DFT results

crystal; space group; system; lab value; functional; remark; volume per atom [Å^3/atom]
α-CO; P213; -2.4% uniaxial strain along [001]; -; HSE06+D3; doubtful: two programs disagree under rev-vdW-DF2; 22
Ca2In; Pnma, orthorhombic; -; volume = 32.53 Å³/atom (diffraction); PET-MAD-S 1.6 (machine-learned potential); -; 32
Co2Ag3Cu3; Amm2, orthorhombic; -; -; DFT (PBEsol); -; 13
C18Br2F10N2S2; P2_1/c, monoclinic; at 8 GPa; C18Br2F10N2S2 (P21/c) at ambient pressure: volume = 14.10 Å³/atom (110 K, diffraction); r²SCAN+D3(BJ); -; 11
Sr3SnH2; Cmcm, orthorhombic; -; -; HSE06 hybrid DFT; -; 27
ordered Sn0.3125Ge0.625Si0.0625; P3m1, trigonal; -; -; SG4; -; 26
HfNi6Ge6; P6/mmm, hexagonal; +0.75% biaxial strain in the (0001) plane; -; GAM; -; 13
La2CoNiCu2Si4; P4mm, tetragonal; +3% biaxial strain in the (110) plane; -; DFT-LDA; -; 16
C4H5N3O2; P1; at 2 GPa; C4H5N3O2 (P1) at ambient pressure: volume = 9.69 Å³/atom (105 K, diffraction); rVV10; doubtful: it relaxed to a cell whose proportions differ from the given one's by over 8%; 8
Al3B5N8; P-6m2, hexagonal; at 2 GPa; -; rev-vdW-DF2; -; 11
CsPbInCl6; P312, trigonal; -0.75% biaxial strain in the (0001) plane; -; r2SCAN meta-GGA; -; 37
cadmium metagermanate; R-3c, rhombohedral; at 20 GPa; CdGeO3 (C2/c) at ambient pressure: volume = 13.41 Å³/atom (diffraction); DFT (PBEsol); -; 10
ordered Sn0.5Ge0.5; P6_3/mmc, hexagonal; -; -; r2SCAN meta-GGA; -; 24
Sn8S3Se4Te; P4/mmm, tetragonal; -; -; SCAN; -; 27
In4GeS3; I4/mmm; at 0.5 GPa; -; MACE-MPA-0 (machine-learned potential); -; 22
MgCdScN; Pm, monoclinic; Pm order with 33% unlike pairs; -; PET-OMAD-S (machine-learned potential); -; 18
NiAs-type niobium(II) sulfide; -; at 2.5 GPa; NbS (P63/mmc) at ambient pressure: volume = 15.42 Å³/atom (diffraction); DFT-LDA; -; 15
Ti2Se3Te; R3m; -; -; r²SCAN+rVV10; -; 24
Cd2Hg8Se3STe6; Pm, monoclinic; -; -; DFT (PBEsol); -; 32
MgRhCo2C; P4/mmm, tetragonal; -; -; r2SCAN meta-GGA; doubtful; 12
CsGeN; P4/nmm, tetragonal; -; -; HSE06 hybrid DFT; -; 36
RbLiSe; P4/nmm; -; -; PET-OMat-S+D3(BJ) (machine-learned potential); -; 25
Y2ScAlN4; C2/m, monoclinic; -; -; PET-MAD-S 1.6 (machine-learned potential); -; 12
LaAlPAs; Cm, monoclinic; -; -; PET-OMat-S+D3(BJ) (machine-learned potential); -; 25